Simulation summary

When cubic Rh2Zn (#227) (on the lattice of MgRh2) is calculated with vdW-DF-cx (remark: doubtful), the density of states within about 0.2 eV of the Fermi level is 1.205 states/eV per atom.

When hexagonal GaAgSc (#187) is calculated with r2SCAN, the density of states within about 0.2 eV of the Fermi level is 0.660 states/eV per atom, the mean Fermi velocity is 4.420 10⁵ m/s, the Drude plasma energy (mean over directions) is 5.019 eV, the Drude plasma energy (in the basal plane) is 4.005 eV, the Drude plasma energy (along c) is 6.596 eV and the resistivity times mean free path, ρλ (mean over directions) is 10.89 10⁻¹⁶ Ω m².

When tetragonal Al4La (#139) (on the lattice of SrAl4) is calculated with PBEsol, the mean distance to the nearest neighbour is 2.774 Å and the mean distance from the La site to its 16 nearest neighbours is 3.468 Å.

We ran PBEsol on tetragonal PtTiCaSrO6 (#82) and found that its volume is 11.6 Å³/atom.

When tetragonal NbFr2SeCl5 (#107) is calculated with r2SCAN, the lattice constant a is 7.532 Å, the lattice constant c is 10.66 Å, the density is 4.367 g/cm³, the mean distance to the nearest neighbour is 2.719 Å, the shortest distance from Nb to its first shell of neighbours is 2.333 Å and the longest distance from Nb to its first shell of neighbours is 2.591 Å.

We ran PBEsol on rhombohedral ScCaSe2 (#166) and found that its lowest optical phonon at the zone centre (negative if imaginary) is 149.5 cm⁻¹, its resistivity from phonons at 300 K (in the basal plane) is 25.71 μΩ cm, its resistivity from phonons at 300 K (along c) is 35.02 μΩ cm, its electron-phonon coupling constant λ is 0.321 and its electrons' mean free path at 300 K is 6.137 nm.

We ran GAM on TiIr (Cmmm) and found that its density of states within about 0.2 eV of the Fermi level is 0.860 states/eV per atom, its mean Fermi velocity is 3.594 10⁵ m/s, its shear modulus (Hill average) is 100.5 GPa, its Young's modulus (Hill average) is 260.2 GPa, its Poisson's ratio (Hill average) is 0.295 and its longitudinal speed of sound in a polycrystal is 5.085 km/s.

When orthorhombic SnSiO4 (#30) is calculated with r²SCAN+D3(BJ)-ATM, the hole mass (harmonic mean over directions) is 1.916 m_e.

When MgZnO2 (P-4m2) (-1.5% biaxial strain in the (001) plane) is calculated with MS2, the energy relative to the unstrained cell is 1.957 meV/atom and the mean in-plane stress, positive in tension is -1.494 GPa.

Experimentally, Mn2La2O3Se2 (I4/mmm) has an ordered moment of 4.147 μB (for Mn, 6 K, neutron powder diffraction). We ran M06-2X on tetragonal Mn2La2O3Se2 (#139) and found that its calculated smallest direct gap is 6.108 eV and its largest spin moment on one atom is 4.563 μB.

As measured, unstrained BN (F-43m) has a volume of 5.91 Å³/atom (diffraction). When cubic BN (#216) (-1.2% uniaxial strain along [001]) is calculated with non-SCC DFTB (tight binding), the volume is 6.3 Å³/atom.

When monoclinic Hg2CdMgTe4 (#8) is calculated with r2SCAN (remark: without LO-TO splitting), the top optical phonon is 247 cm-1.

We ran HSE06 on rhombohedral SnNa2GeBr6 (#146) and found that its calculated smallest direct gap is 2.368 eV.

When tetragonal CuAgMg4 (#97) is calculated with LDA, the energy of formation is -0.13 eV/atom.

We ran HSE06 on hexagonal Si5C (#187) and found that its volume is 16.6 Å³/atom.

We ran TASK on monoclinic PdKCsO2 (#12) and found that its mean electron mass is 2.31 m_e.